DFT results

At the DFT (PBEsol) level, rhombohedral In₂Al₃P₂As₃ in R3m (at 2 GPa) shows a volume of 23.2 Å³ per atom.

At the DFT (PBE) level, tetragonal TaTe₄ in P4/mcc ((001) biaxial strain, ε = -3.6%) shows a volume of 28.6 Å³ per atom. In the lab, unstrained TaTe4 (P4cc) shows a volume of 28.89 Å³/atom (diffraction).

At the DFT (PBE) level, rhombohedral SnGe₃ in R3m (+2% [0001] uniaxial strain) shows a volume of 27.6 Å³ per atom.

At the DFT (PBEsol) level, monoclinic MgCd₂ZnTe₄ in Pm (remark: without LO-TO splitting) shows a top optical phonon of 259 cm⁻¹.

At the SCAN level, CaCl2 in P42/mnm (at 6 GPa) shows a mean electron mass of 0.78 electron masses.

At the DFT (PBEsol) level, hexagonal HfSiC₂ in P6₃mc shows a lowest optical phonon at the zone centre (negative if imaginary) of 45.57 cm⁻¹.

At the LAK level, AlB3N2P2 in R3m (at 3 GPa) shows a calculated band gap of 1.37 eV.

At the hybrid DFT (HSE06) level, orthorhombic Al₄PAs₃ in Amm2 shows a calculated band gap of 2.06 eV.

At the EAM (force field) level, PtAgCu2 in P4/mmm (remark: doubtful: it relaxed to a cell whose proportions differ from the given one's by over 8%; without LO-TO splitting) shows a top optical phonon of 241 cm⁻¹.

According to MACE-MPA-0 (machine-learned potential), wurtzite AlN in P63mc has an energy of formation of -1.46 eV per atom. Experimentally, it has a formation enthalpy of -318.4 kJ/mol (wurtzite, 300 K).

At the SevenNet-0 (machine-learned potential) level, rhombohedral NaNbWO₆ in R3 shows a volume of 13.4 Å³ per atom.

According to PBEsol+D3, rhombohedral NaLuS₂ in R3̄m (remark: without LO-TO splitting) has a top optical phonon of 293 cm⁻¹.

At the DFT (r2SCAN) level, trigonal TaWCrP₃ in P3m1 shows a density of states within about 0.2 eV of the Fermi level of 0.526 states/eV per atom.

At the DFT (r2SCAN) level, MoPd2NiGe2 in P-4m2 shows a volume of 14.8 Å³ per atom.

According to PET-OMat-S+D3(BJ) (machine-learned potential), rhombohedral InSbSe₂Te in R3m has a bulk modulus of 38 GPa.

At the DFT (PBEsol) level, monoclinic In₅GaAsP₂Sb₃ in Pm (applied [010]–[001] shear of +3.6%) shows a mean distance to the nearest neighbour of 2.603 Å, a shortest distance from As to its first shell of neighbours of 2.629 Å and a longest distance from As to its first shell of neighbours of 2.666 Å.

According to DFT (PBE), NbSi2CGe2 in P3m1 has an energy of formation of 0.25 eV per atom.

According to DFT (PBE), orthorhombic VO₂ in Pnma has a largest spin moment on one atom of 1.049 μB and an energy relative to the C2/m structure of -6.40 meV/atom.

At the DFT (PBEsol) level, orthorhombic WMoO₆ in Amm2 ((001) biaxial strain, ε = -1%) (remark: without LO-TO splitting) shows a top optical phonon of 997 cm⁻¹.

At the DFT (r2SCAN) level, trigonal Ga₂AlPAs₂ in P3m1 shows a volume of 22.0 Å³ per atom.

At the GLLB-SC level, a 2D sheet of PbCl₂ shows a calculated band gap of 5.40 eV.

According to DFT (PBEsol), monoclinic Ga₆PAs₂Sb₃ in Pm (at the lattice parameters of In₆PAs₂Sb₃) has a mean distance to the nearest neighbour of 2.634 Å and a mean distance from the Ga site to its 4 nearest neighbours of 2.717 Å.

At the DFT (LDA) level, orthorhombic HfFe₆Ga₆ in Immm ((001) biaxial strain, ε = -1.5%) shows a longest distance from Fe to its first shell of neighbours of 2.522 Å and a strain normal to the (001) plane of 1.014 %.

According to DFT (PBE), a 2D sheet of SnBrI (remark: doubtful) has an ionization potential of 6.43 eV.

At the DFT (PBE) level, gaspéite (NiCO₃) shows a largest spin moment on one atom of 1.550 μB. As measured, it has an ordered moment of 1.9 μB (for Ni, at 4.5 K, by neutron diffraction, on a powder).

At the DFT (PBEsol) level, cubic SrSi₂ in P4₁32 shows a lowest optical phonon at the zone centre (negative if imaginary) of 61.79 cm⁻¹.

At the DFT (PBE) level, hexagonal TaNbCo₆ in P6̄m2 shows an energy of formation of -0.21 eV per atom.

At the DFT (r2SCAN) level, hexagonal ThRh₂ in P6₃/mmc (at 3 GPa) (remark: without LO-TO splitting) shows a top optical phonon of 153 cm⁻¹.

According to DFT (PBEsol), tetragonal KLaMoO₄ in P4/nmm (remark: without LO-TO splitting) has a top optical phonon of 754 cm⁻¹.

According to DFT (LDA), rhombohedral Hg₂PBr in R3m ((0001) biaxial strain, ε = +3%) has a density of states within about 0.2 eV of the Fermi level of 0.102 states/eV per atom, an energy relative to the unstrained cell of 16.56 meV/atom and a mean in-plane stress, positive in tension of 3.051 GPa.

According to PBE+U, hexagonal Gd₃Ir₆GeSi₂ in P6₃/mmc has a volume of 17.5 Å³ per atom.

According to GFN1-xTB (tight binding), ZrSe2 in P-3m1 (remark: doubtful: it relaxed to a cell whose proportions differ from the given one's by over 8%; without LO-TO splitting) has a top optical phonon of 190 cm⁻¹.